{"formula": "trigonal Cu₂InScO₄", "sg": "P3̄m1, No. 164", "xc": "DFT (LDA)", "computed smallest valence-to-conduction band gap at the same k-point [eV]": 1.101}
{"formula": "trigonal SiH", "sg": "P3̄m1, No. 164", "case": "freestanding sheet, 5-layer-thick film", "xc": "PBE0@PBE", "remark": "doubtful: differences from other cells or methods may come from unequal k-meshes, smearings or other settings", "computed smallest valence-to-conduction band gap at the same k-point [eV]": 3.566}
{"formula": "rhombohedral Al₂CS(112̄0) surface", "sg": "R3m, No. 160", "case": "t_film = 6.9 Å", "xc": "HSEsol", "computed smallest valence-to-conduction band gap at the same k-point [eV]": 1.928}
{"formula": "orthorhombic In₂NCl", "sg": "Pmn2₁, No. 31", "case": "freestanding sheet, 1-layer-thick film", "xc": "HSE06@PBE", "computed smallest valence-to-conduction band gap at the same k-point [eV]": 1.819}
{"formula": "cuprite (Cu₂O)", "xc": "DFT-PBEsol", "computed smallest valence-to-conduction band gap at the same k-point [eV]": 0.591, "measured": "band gap = 2.2 eV (direct)"}
{"formula": "trigonal GeSi₂(112̄0) surface", "sg": "P3m1, No. 156", "case": "3.9 Å thick hydrogen-passivated film", "xc": "HSEsol", "computed smallest valence-to-conduction band gap at the same k-point [eV]": 2.817}
{"formula": "tetragonal Ga₂AlAs₃(100) surface", "sg": "I4̄m2, No. 119", "case": "t_film = 4.1 Å", "xc": "HSEsol", "computed smallest valence-to-conduction band gap at the same k-point [eV]": 2.318}
{"formula": "zircon (ZrSiO₄)", "case": "(110) surface plane, t_film = 4.7 Å", "xc": "HSE06@PBE", "computed smallest valence-to-conduction band gap at the same k-point [eV]": 5.941}
{"formula": "monoclinic BaLa₂ZrO₆", "sg": "P2₁/c, No. 14", "xc": "HSE06@PBE", "computed smallest valence-to-conduction band gap at the same k-point [eV]": 4.029}
{"formula": "orthorhombic GaAl₄Sb₅", "sg": "Imm2, No. 44", "xc": "PBE0@PBE", "computed smallest valence-to-conduction band gap at the same k-point [eV]": 2.297, "measured": "Al0.8Ga0.2Sb (alloy, F-43m): band gap = 1.49 eV (300 K, cast ingot, p-type 8.6e17 to 2.8e18 cm-3, optical)"}
{"formula": "hexagonal Li3P", "sg": "P63/mmc", "case": "(11-20) surface, 10.6 Å film", "xc": "HSE06@PBE", "computed smallest valence-to-conduction band gap at the same k-point [eV]": 1.619}
{"formula": "hexagonal BP", "sg": "P6₃/mmc, No. 194", "case": "freestanding sheet, 2-layer-thick film", "xc": "DFT-HSE06", "computed smallest valence-to-conduction band gap at the same k-point [eV]": 0.835, "measured": "BP (F-43m): smallest direct gap = 4.25 eV (film, photo- and electroreflectance)"}
{"formula": "monoclinic GeSi₂N₄(010) surface", "sg": "P2₁/m, No. 11", "case": "t_film = 6.0 Å", "xc": "DFT-PBEsol", "computed smallest valence-to-conduction band gap at the same k-point [eV]": 1.679}
{"formula": "trigonal Pb₂STe(112̄0) surface", "sg": "P3m1, No. 156", "case": "t_film = 4.3 Å", "xc": "HSE06@PBE", "computed smallest valence-to-conduction band gap at the same k-point [eV]": 1.761}
{"formula": "3R-GaSe", "case": "freestanding sheet, 3-layer-thick film", "xc": "HSE06@PBE", "computed smallest valence-to-conduction band gap at the same k-point [eV]": 1.978, "measured": "GaSe (R3m): band gap = 3.0 eV (film, doped, 2 layers, 77 K, Scanning tunnelling spectroscopy)"}
{"formula": "beta-Ga2O3", "sg": "C2/m", "case": "(100) surface, 11.9 Å film", "xc": "PBE0@PBE", "computed smallest valence-to-conduction band gap at the same k-point [eV]": 4.726, "measured": "bulk Ga2O3 (β, C2/m): smallest direct gap = 4.9 eV (ARPES)"}
{"formula": "orthorhombic Mg₂ZnO₃(001) surface", "sg": "Immm, No. 71", "case": "t_film = 4.5 Å", "xc": "DFT (LDA)", "remark": "doubtful: the gap is so narrow that the bands may be crossed or inverted", "computed smallest valence-to-conduction band gap at the same k-point [eV]": 0.169}
{"formula": "monoclinic BiSb₃Te₆", "sg": "Cm, No. 8", "case": "freestanding sheet, 3-layer-thick film", "xc": "PBE+D3", "computed smallest valence-to-conduction band gap at the same k-point [eV]": 0.313, "measured": "bulk BiSb3Te6 (alloy, R-3m): band gap = 0.17 eV (FTIR absorption edge)"}
{"formula": "Si3Ge", "sg": "Imm2", "case": "(010) surface, 12.9 Å film, hydrogen-capped", "xc": "HSE06@PBE", "computed smallest valence-to-conduction band gap at the same k-point [eV]": 1.357}
{"formula": "tetragonal K₅Sr₂As₃(100) surface", "sg": "I4/mmm, No. 139", "case": "t_film = 10.8 Å", "xc": "DFT-PBEsol", "computed smallest valence-to-conduction band gap at the same k-point [eV]": 0.227}
{"formula": "beta-GaN(110) surface", "case": "t_film = 6.4 Å", "xc": "WC", "computed smallest valence-to-conduction band gap at the same k-point [eV]": 1.758, "measured": "bulk GaN (zincblende, F-43m): band gap = 3.3 eV (0 K)"}
{"formula": "orthorhombic HgSO₄", "sg": "Pmn2₁, No. 31", "xc": "DFT-PBEsol", "computed smallest valence-to-conduction band gap at the same k-point [eV]": 1.878}
{"formula": "orthorhombic Si₃GeSn₂(100) surface", "sg": "Imm2, No. 44", "case": "8.2 Å thick hydrogen-passivated film", "xc": "DFT-HSE06", "computed smallest valence-to-conduction band gap at the same k-point [eV]": 1.567}
{"formula": "orthorhombic WMoSe₄", "sg": "Pmmn, No. 59", "case": "freestanding sheet, 2-layer-thick film", "xc": "DFT-PBEsol", "computed smallest valence-to-conduction band gap at the same k-point [eV]": 1.337, "measured": "bulk WMoSe4 (alloy, P63/mmc): smallest direct gap = 1.56 eV (optical absorption at room temperature)"}